DFT results

CdZnSSe (P3m1, No. 156) by HSE → theoretical energy gap 1.6 eV [lab value: Cd0.5Zn0.5S0.5Se0.5 (wurtzite, P63mc): band gap = 2.43 eV (film, 300 K, optical transmission)]
PdCdSi (Fmmm, No. 69), under 4.5 GPa by GGA-PBE → theoretical energy gap 0.0 eV
Cd₆SeTe₅ (Cm, No. 8), with the lattice vectors of Hg₆SeTe₅ by HSEsol → theoretical energy gap 1.3 eV
Sr₄Bi₂O (I4/mmm, No. 139) by HSE06@PBE → theoretical energy gap 1.6 eV